In the lab, MnFe2O4 (Fd-3m) shows a volume of 10.96 Å³/atom (diffraction).
Q: What does r2SCAN+U give for spinel MnFe2O4 (space group Fd-3m)?
A: The V/N is 11.1 Å³/atom.